Calculated properties

PBEsol+D3 predicts that neutral v_In (site 2 of 4) in CuIn5Se8 [#5] (28-atom cell, chemical potentials of the pure elements) (remark: doubtful: it includes the strain energy of another functional's geometry) has a formation energy E_f of 3.36 eV.
DFT-r2SCAN predicts that the K2HfH6 (10-10) surface [#189] (d_slab = 16.3 Å) has an ionization potential (IP) of 4.05 eV.
HISS gives the CsGaBiH (11-20) surface [#156] (d_slab = 13.6 Å) a calculated band gap of 1.71 eV.
LDA (VWN) predicts that a free-standing 2D crystal of phosphorus (P) [#164] (layer count 2) has a calculated band gap of 1.00 eV. As measured, P (puckered black phosphorus monolayer, Cmce) has a band gap of 2.2 eV (monolayer).
DFT-r2SCAN predicts that In substituting for Al (site 2 of 2) in MgZr12Al3 [P4/mmm] (1 in 6) has a substitution energy E_sub of 0.08 eV.
HSE06+D3(BJ) gives S_Se in GaPSe4 [#112] (1 of 32 replaced) a calculated largest spacing between adjacent energy levels near the Fermi level of 2.388 eV and a calculated highest occupied to lowest unoccupied eigenvalue gap of 2.388 eV.
DFT-HSE06 predicts that neutral v_Sr in Sr2BiF2 [#139] (25-site supercell) has a DOS within ~0.4 eV of EF of 0.139 states/eV per atom.
MACE-MPA-0 (machine-learned potential) gives a neutral Al vacancy (next to 10 Al) in LaRhAl11 [P-1] (26-atom cell, from the pure elements) a formation energy E_f of 0.28 eV.
PBEsol+D3(BJ) predicts that the Mg5Sb (100) surface [#65] (d_slab = 8.9 Å) has a work function Φ of 3.84 eV.
DFT (LDA) predicts that Zn_Al (site 1 of 2) in YScAlN3 [#156] (1 of 8 replaced) (remark: doubtful) has a net spin magnetisation per cell of 0.000 Bohr magnetons and a maximum atom-resolved spin moment of 0.000 Bohr magnetons.
r²SCAN+rVV10 predicts that Co_Ni in TiNiP [#62] (1 of 8 replaced) (remark: doubtful: it includes the strain energy of another functional's geometry) has a substitution energy E_sub of 0.03 eV.
DFT-HSE06 predicts that the (010) surface plane of tantalum dioxide (TaO2) [#14] (d_slab = 9.6 Å) has an electron affinity χ of 3.57 eV.